{"compound": "Ta4MoC4", "space_group": "I4/m, tetragonal", "method": "PET-MAD-S 1.6 (machine-learned potential)", "C44 [GPa]": 77.30, "Poisson's ratio (Voigt–Reuss–Hill average)": 0.303, "longitudinal sound velocity vl (polycrystalline) [km/s]": 5.355, "transverse acoustic velocity vT in polycrystalline form [km/s]": 2.846, "Debye temperature derived from elastic moduli [K]": 415.2}
{"compound": "Ba4CaTe5", "space_group": "I4/mmm, tetragonal", "method": "PET-OMat-S (machine-learned potential)", "C44 [GPa]": 11.61, "Poisson's ratio (Voigt–Reuss–Hill average)": 0.257, "longitudinal sound velocity vl (polycrystalline) [km/s]": 3.275, "transverse acoustic velocity vT in polycrystalline form [km/s]": 1.874, "Debye temperature derived from elastic moduli [K]": 177.7}
{"compound": "CdZn3Si2O8", "space_group": "R-3m, rhombohedral", "method": "PET-OMAD-S (machine-learned potential)", "C44 [GPa]": 55.97, "Poisson's ratio (Voigt–Reuss–Hill average)": 0.346, "longitudinal sound velocity vl (polycrystalline) [km/s]": 6.931, "transverse acoustic velocity vT in polycrystalline form [km/s]": 3.367, "Debye temperature derived from elastic moduli [K]": 518.9}
{"compound": "ScZrZn", "space_group": "P4/nmm, tetragonal", "method": "SevenNet-l3i5 (machine-learned potential)", "C44 [GPa]": 44.10, "Poisson's ratio (Voigt–Reuss–Hill average)": 0.345, "longitudinal sound velocity vl (polycrystalline) [km/s]": 4.762, "transverse acoustic velocity vT in polycrystalline form [km/s]": 2.316, "Debye temperature derived from elastic moduli [K]": 282.0}
{"compound": "La2PtAu", "space_group": "P4/mmm, tetragonal", "method": "hybrid DFT (HSE06)", "C44 [GPa]": 12.10, "Poisson's ratio (Voigt–Reuss–Hill average)": 0.391, "longitudinal sound velocity vl (polycrystalline) [km/s]": 3.086, "transverse acoustic velocity vT in polycrystalline form [km/s]": 1.305, "Debye temperature derived from elastic moduli [K]": 148.8}
{"compound": "Cd5S2Se2Te", "space_group": "I-4m2, tetragonal", "method": "PET-OMat-S (machine-learned potential)", "C44 [GPa]": 21.85, "Poisson's ratio (Voigt–Reuss–Hill average)": 0.344, "longitudinal sound velocity vl (polycrystalline) [km/s]": 3.591, "transverse acoustic velocity vT in polycrystalline form [km/s]": 1.751, "Debye temperature derived from elastic moduli [K]": 189.5}
{"compound": "BiTeF", "space_group": "P3m1", "method": "SevenNet-l3i5+D3(BJ) (machine-learned potential)", "C44 [GPa]": 15.70, "Poisson's ratio (Voigt–Reuss–Hill average)": 0.335}
{"compound": "iron monosilicide (FeSi)", "space_group": "Pm-3m, cubic", "expt.": "FeSi (P213): Debye temperature = 680 K (single crystal, from elastic constants, from measured low-temperature elastic constants)", "method": "DFT (PBEsol)", "C44 [GPa]": 107.5, "Poisson's ratio (Voigt–Reuss–Hill average)": 0.294, "longitudinal sound velocity vl (polycrystalline) [km/s]": 7.898, "transverse acoustic velocity vT in polycrystalline form [km/s]": 4.263, "Debye temperature derived from elastic moduli [K]": 653.2}
{"compound": "Ba3ZnO4", "space_group": "R-3c, rhombohedral", "method": "rigid-ion Morse (force field)", "C44 [GPa]": 25.14, "Poisson's ratio (Voigt–Reuss–Hill average)": 0.283, "longitudinal sound velocity vl (polycrystalline) [km/s]": 4.103, "transverse acoustic velocity vT in polycrystalline form [km/s]": 2.255, "Debye temperature derived from elastic moduli [K]": 280.9}
{"compound": "VAgGa2", "space_group": "P4/mmm, tetragonal", "method": "PET-OMAD-S (machine-learned potential)", "C44 [GPa]": 6.49, "Poisson's ratio (Voigt–Reuss–Hill average)": 0.421, "longitudinal sound velocity vl (polycrystalline) [km/s]": 4.095, "transverse acoustic velocity vT in polycrystalline form [km/s]": 1.511, "Debye temperature derived from elastic moduli [K]": 208.1}
{"compound": "Ir2CuAl", "space_group": "Fm-3m, cubic", "method": "DFT-LDA", "C44 [GPa]": 161.9, "Poisson's ratio (Voigt–Reuss–Hill average)": 0.316, "longitudinal sound velocity vl (polycrystalline) [km/s]": 5.247, "transverse acoustic velocity vT in polycrystalline form [km/s]": 2.722, "Debye temperature derived from elastic moduli [K]": 386.9}
{"compound": "InAl3Sb3As", "space_group": "P3m1, trigonal", "method": "PET-OMat-S (machine-learned potential)", "C44 [GPa]": 22.29, "Poisson's ratio (Voigt–Reuss–Hill average)": 0.277, "Vickers hardness HV from an empirical formula [GPa]": 3.767, "longitudinal sound velocity vl (polycrystalline) [km/s]": 4.287, "transverse acoustic velocity vT in polycrystalline form [km/s]": 2.379, "Debye temperature derived from elastic moduli [K]": 254.1}
{"compound": "FeRhSi2", "space_group": "P4/mmm, tetragonal", "method": "MACE-MPA-0 (machine-learned potential)", "C44 [GPa]": 64.11, "Poisson's ratio (Voigt–Reuss–Hill average)": 0.382, "longitudinal sound velocity vl (polycrystalline) [km/s]": 7.000, "transverse acoustic velocity vT in polycrystalline form [km/s]": 3.056, "Debye temperature derived from elastic moduli [K]": 452.4}
{"compound": "TiCuAl6", "space_group": "P4/mmm, tetragonal", "method": "EAM (force field)", "C44 [GPa]": 39.02, "Poisson's ratio (Voigt–Reuss–Hill average)": 0.323}
{"compound": "Pb2SnS3", "space_group": "P-3m1, trigonal", "method": "PET-OMAD-S (machine-learned potential)", "C44 [GPa]": 46.38, "Poisson's ratio (Voigt–Reuss–Hill average)": 0.293, "longitudinal sound velocity vl (polycrystalline) [km/s]": 3.527, "transverse acoustic velocity vT in polycrystalline form [km/s]": 1.908, "Debye temperature derived from elastic moduli [K]": 216.8}
{"compound": "HgZnPb2As4", "space_group": "I-4", "method": "PET-OMat-S (machine-learned potential)", "C44 [GPa]": 26.90, "Poisson's ratio (Voigt–Reuss–Hill average)": 0.310, "longitudinal sound velocity vl (polycrystalline) [km/s]": 3.205, "transverse acoustic velocity vT in polycrystalline form [km/s]": 1.681, "Debye temperature derived from elastic moduli [K]": 181.1}
{"compound": "Nd2PSb", "space_group": "P4/mmm, tetragonal", "method": "MACE-MPA-0 (machine-learned potential)", "remark": "not the ground state", "C44 [GPa]": 32.35, "Poisson's ratio (Voigt–Reuss–Hill average)": 0.215, "longitudinal sound velocity vl (polycrystalline) [km/s]": 4.393, "transverse acoustic velocity vT in polycrystalline form [km/s]": 2.648, "Debye temperature derived from elastic moduli [K]": 282.8}
{"compound": "ScZn3AlO6", "space_group": "R3m, rhombohedral", "method": "rigid-ion Morse (force field)", "C44 [GPa]": 53.93, "Poisson's ratio (Voigt–Reuss–Hill average)": 0.355, "longitudinal sound velocity vl (polycrystalline) [km/s]": 7.202, "transverse acoustic velocity vT in polycrystalline form [km/s]": 3.417, "Debye temperature derived from elastic moduli [K]": 514.5}
{"compound": "LiHfIrGe", "space_group": "F-43m, cubic", "method": "DFT (PBEsol)", "C44 [GPa]": 107.4, "Poisson's ratio (Voigt–Reuss–Hill average)": 0.303, "longitudinal sound velocity vl (polycrystalline) [km/s]": 4.598, "transverse acoustic velocity vT in polycrystalline form [km/s]": 2.442, "Debye temperature derived from elastic moduli [K]": 330.3}
{"compound": "Mg4Pt2SnGe", "space_group": "P-6m2", "method": "PET-MAD-S 1.6 (machine-learned potential)", "C44 [GPa]": 38.12, "Poisson's ratio (Voigt–Reuss–Hill average)": 0.296, "longitudinal sound velocity vl (polycrystalline) [km/s]": 4.399, "transverse acoustic velocity vT in polycrystalline form [km/s]": 2.368, "Debye temperature derived from elastic moduli [K]": 296.4}
{"compound": "CaCu2Al", "space_group": "R-3m, rhombohedral", "method": "PET-OMAD-S (machine-learned potential)", "C44 [GPa]": 14.57, "Poisson's ratio (Voigt–Reuss–Hill average)": 0.269, "longitudinal sound velocity vl (polycrystalline) [km/s]": 4.712, "transverse acoustic velocity vT in polycrystalline form [km/s]": 2.651, "Debye temperature derived from elastic moduli [K]": 329.9}
{"compound": "HfTeH2", "space_group": "R3m, rhombohedral", "method": "PET-OMAD-S (machine-learned potential)", "C44 [GPa]": 61.54, "Poisson's ratio (Voigt–Reuss–Hill average)": 0.170, "longitudinal sound velocity vl (polycrystalline) [km/s]": 4.521, "transverse acoustic velocity vT in polycrystalline form [km/s]": 2.851, "Debye temperature derived from elastic moduli [K]": 394.9}
{"compound": "In2S2Se", "space_group": "I41md, tetragonal", "method": "PET-OMAD-S (machine-learned potential)", "C44 [GPa]": 12.16, "highest Γ-point phonon frequency of the simulation cell [cm⁻¹]": 336.2, "Poisson's ratio (Voigt–Reuss–Hill average)": 0.253, "longitudinal sound velocity vl (polycrystalline) [km/s]": 2.859, "transverse acoustic velocity vT in polycrystalline form [km/s]": 1.644, "Debye temperature derived from elastic moduli [K]": 174.0}
{"compound": "YPt3P", "space_group": "P4mm, tetragonal", "method": "PET-OMat-S (machine-learned potential)", "C44 [GPa]": 55.49, "Poisson's ratio (Voigt–Reuss–Hill average)": 0.335, "longitudinal sound velocity vl (polycrystalline) [km/s]": 4.243, "transverse acoustic velocity vT in polycrystalline form [km/s]": 2.115, "Debye temperature derived from elastic moduli [K]": 271.1}
{"compound": "Mg4SSe2Te", "space_group": "P-4m2, tetragonal", "method": "PET-MAD-S 1.6 (machine-learned potential)", "C44 [GPa]": 25.48, "Poisson's ratio (Voigt–Reuss–Hill average)": 0.329, "longitudinal sound velocity vl (polycrystalline) [km/s]": 4.705, "transverse acoustic velocity vT in polycrystalline form [km/s]": 2.376, "Debye temperature derived from elastic moduli [K]": 264.2}
{"compound": "Cd3HgSeTe3", "space_group": "R3m, rhombohedral", "method": "PET-OMAD-S (machine-learned potential)", "C44 [GPa]": 11.63, "Poisson's ratio (Voigt–Reuss–Hill average)": 0.353, "longitudinal sound velocity vl (polycrystalline) [km/s]": 3.085, "transverse acoustic velocity vT in polycrystalline form [km/s]": 1.468, "Debye temperature derived from elastic moduli [K]": 153.7}
{"compound": "Mg2NiAg", "space_group": "Fm-3m, cubic", "method": "DFT (PBEsol)", "C44 [GPa]": 60.50, "intraband plasma frequency ωp (isotropic average) [eV]": 7.022, "mean ρ0 × λ over crystal directions [10⁻¹⁶ Ω m²]": 8.494, "Poisson's ratio (Voigt–Reuss–Hill average)": 0.331}
{"compound": "Hf3ZrV2N6", "space_group": "P-6m2", "method": "MACE-MPA-0 (machine-learned potential)", "C44 [GPa]": 104.2, "Poisson's ratio (Voigt–Reuss–Hill average)": 0.267, "longitudinal sound velocity vl (polycrystalline) [km/s]": 6.237, "transverse acoustic velocity vT in polycrystalline form [km/s]": 3.515, "Debye temperature derived from elastic moduli [K]": 527.1}
{"compound": "Be3CdZn2Te6", "space_group": "P3m1", "method": "PET-OMat-S (machine-learned potential)", "C44 [GPa]": 19.71, "Poisson's ratio (Voigt–Reuss–Hill average)": 0.280, "longitudinal sound velocity vl (polycrystalline) [km/s]": 3.849, "transverse acoustic velocity vT in polycrystalline form [km/s]": 2.127, "Debye temperature derived from elastic moduli [K]": 234.9}
{"compound": "K3HCl2", "space_group": "P-3m1, trigonal", "method": "PET-MAD-S 1.6+D3(BJ) (machine-learned potential)", "C44 [GPa]": 15.89, "Poisson's ratio (Voigt–Reuss–Hill average)": 0.242, "longitudinal sound velocity vl (polycrystalline) [km/s]": 4.116, "transverse acoustic velocity vT in polycrystalline form [km/s]": 2.400, "Debye temperature derived from elastic moduli [K]": 261.8}
{"compound": "AuCu3Zn4", "space_group": "P4/mmm", "method": "PET-OMat-S (machine-learned potential)", "C44 [GPa]": 63.22, "Poisson's ratio (Voigt–Reuss–Hill average)": 0.387, "longitudinal sound velocity vl (polycrystalline) [km/s]": 3.892, "transverse acoustic velocity vT in polycrystalline form [km/s]": 1.674, "Debye temperature derived from elastic moduli [K]": 234.7}
{"compound": "LaGaO2S", "space_group": "P4mm, tetragonal", "method": "SevenNet-l3i5+D3(BJ) (machine-learned potential)", "C44 [GPa]": 32.74, "Poisson's ratio (Voigt–Reuss–Hill average)": 0.304, "longitudinal sound velocity vl (polycrystalline) [km/s]": 5.241, "transverse acoustic velocity vT in polycrystalline form [km/s]": 2.782, "Debye temperature derived from elastic moduli [K]": 362.1}